compound & space group & system & theory & calculated lowest direct bandgap [eV] & lab value \\
\hline
GaAlN2 & - & (11-20) film, about 8 Å thick & DFT-PBE & 2.036 & - \\
SnSSe & P6_3mc & nanosheet, 1 monolayer & HSE06@PBE & 2.169 & - \\
HfSSe & C2/m & - & DFT (LDA) & 0.303 & - \\
InGaSe2 & P-3m1 & sheet, 2 layers & PBE0@PBE & 2.388 & - \\
thortveitite-type In2Ge2O7 & C2/m & (110) facet, 15.7 Å slab & PBE0@PBE & 4.312 & bulk In2Ge2O7 (C2/m): band gap = 4.43 eV \\
rhombohedral LaOF & - & (11-20) facet, 4.0 Å slab & WC & 4.265 & - \\
zinc-blende AlP & F-43m & (110) surface, 15.5 Å film & r2SCAN+D3(BJ) & 1.955 & bulk AlP (F-43m): smallest direct gap = 3.55 eV (300 K) \\
Al5InN6 & P31m & (10-10) facet, 4.8 Å slab & HSE06@PBE & 2.827 & - \\
beta-PbO & - & nanosheet, 2 monolayers & r2SCAN+D3(BJ) & 3.109 & bulk PbO (P4/nmm): smallest direct gap = 2.84 eV (300 K, optical absorption) \\
beta-GaSe & - & - & HSE06@PBE & 1.563 & smallest direct gap = 1.97 eV (powder, diffuse reflectance) \\
HgZn3S4 & Cm & (010) facet, 5.9 Å slab & HSE06@PBE & 3.089 & - \\
Zn2SSe & P6_3mc & (10-10) facet, 6.8 Å slab & HSEsol & 2.607 & - \\